Co$_{4}$MnVGe$_{2}$ (Amm2) by r²SCAN => bulk modulus 201 GPa
V$_{2}$CaO$_{6}$ (C2/c) by r²SCAN+U => bulk modulus 30 GPa [experiment: V2CaO6 (C2/m): bulk modulus 49.1 GPa (powder, high-pressure synchrotron X-ray diffraction)]
NbGaSi (I41/amd) by r²SCAN+D4 => bulk modulus 163 GPa
HfCrSbO$_{6}$ (Pnc2) by r²SCAN+U => bulk modulus 210 GPa
Bi$_{3}$Pb (R-3m) by r²SCAN+rVV10 => bulk modulus 39 GPa
Ta$_{7}$Hf$_{3}$C$_{6}$ (R-3m) by r²SCAN => bulk modulus 252 GPa
ZnCu$_{3}$Po$_{4}$ (I-42m) by r²SCAN+rVV10 => bulk modulus 53 GPa
Sr3Zr2Ti(BO3)6 (P-1) by r²SCAN => bulk modulus 112 GPa
Sr$_{2}$KP (R-3m) by r²SCAN => bulk modulus 12 GPa
Ta$_{2}$SiTe$_{4}$ (P2$_{1}$/c) by r²SCAN+rVV10 => bulk modulus 41 GPa
ThTiO4 (I41/a) by r²SCAN => bulk modulus 176 GPa
IrRuHfSc (F-43m) by r²SCAN => bulk modulus 195 GPa